[OFR2] Rb3Na3As2 (R-3m): mean atomic volume = 36 Å³ per atom
[PET-OMat-S (machine-learned potential)] MgTi2O5 (Cmcm): mean atomic volume = 14 Å³ per atom [lab value: volume = 11.37 Å³/atom (diffraction)]
[DFT (r2SCAN)] cubic Hg3MgS4 (P-43m): mean atomic volume = 25 Å³ per atom
[PET-OMAD-S (machine-learned potential)] scheelite-type zirconium germanate, at 15 GPa: mean atomic volume = 10 Å³ per atom [lab value: ZrGeO4 (I41/a) at ambient pressure: volume = 10.41 Å³/atom (diffraction)]